First-principles data

According to TM, FeB-type zirconium monosilicide has a density of states within about 0.4 eV of the Fermi level of 0.319 states/eV per atom. At the PBEsol level, Sr2ZnIn3 (Cm) shows a volume of 27.1 Å³/atom. At the HSE06 level, Ti4AgAl3 (I4/mmm) shows a density of states within about 0.2 eV of the Fermi level of 0.683 states/eV per atom, a shear modulus (Hill average) of 59.39 GPa, a Young's modulus (Hill average) of 153.3 GPa, an elastic constant C11 of 175.5 GPa, an elastic constant C12 of 87.88 GPa and an elastic constant C13 of 98.42 GPa. According to r2SCAN, MgLa2Zn (Fm-3m) has a formation energy of -0.19 eV/atom. As measured, unstrained Cu2ZnSiS4 (orthorhombic, wurtzite-derived, Pmn21) has a band gap of 3.04 eV. At the PBEsol level, Cu2ZnSiS4 (Pc) (+0.75% biaxial strain in the (001) plane) shows a computed band gap of 1.60 eV. Experimentally, unstrained GaP (cubic, F-43m) has an electronic permittivity of 9. Experimentally, unstrained GaP (zinc blende, F-43m) has a refractive index of 3.452 (at 545 nm). At the r2SCAN level, wurtzite gallium phosphide (+1% biaxial strain in the (11-20) plane) shows a lowest optical phonon at the zone centre (negative if imaginary) of 83.22 cm⁻¹, a mean electronic relative permittivity of 9.271 and a long-wavelength refractive index (mean over directions) of 3.045. At the PET-MAD-S 1.6 (machine-learned potential) level, GaAlPSb (R3m) shows a shear modulus (Hill average) of 35.74 GPa, a Young's modulus (Hill average) of 90.32 GPa, an elastic constant C11 of 115.0 GPa, an elastic constant C12 of 39.10 GPa, an elastic constant C13 of 32.69 GPa and an elastic constant C33 of 134.5 GPa. According to HSE06, Hf2ZrSe4Te2 (P3m1) (at 2 GPa) has a computed band gap of 0.00 eV. According to MACE-MPA-0+D3(BJ) (machine-learned potential), TiZrSnS6 (Cm) (+1.6% biaxial strain in the (001) plane) (remark: without LO-TO splitting) has a highest zone-center phonon of 333 cm-1. According to PET-MAD-S 1.6 (machine-learned potential), Sr2Ag3In (Cm) (at 1 GPa) has a volume of 26.0 Å³/atom. As measured, NbCo2 (MgCu2 type, Fd-3m) has a band gap of 0 eV (a metal, no gap). At the PBEsol+SOC level, NbCo2 (Immm) shows a computed band gap of 0.00 eV. As measured, unstrained TeO3 (VF3-type rhombohedral (phase I, beta-TeO3), R-3c) has a band gap of 3.25 eV (powder). According to GW (G₀W₀@HSE06), TeO3 (R-3c) (+1.6% uniaxial strain along [0001]) has a computed band gap of 3.76 eV. According to r2SCAN, Nb2Ni4Al3Ge3 (I4/mmm) (at 20 GPa) has a density of states within about 0.4 eV of the Fermi level of 0.294 states/eV per atom. According to r2SCAN+SOC, CoNiGa2 (P4/mmm) has a magnetic moment of 0.28 μB/atom. According to r2SCAN, Be3Cd5S8 (R3m) has a hole mass (harmonic mean over directions) of 0.515 m_e. According to r2SCAN, Sn2SeTe (R-3m) (remark: without LO-TO splitting) has a highest zone-center phonon of 146 cm-1.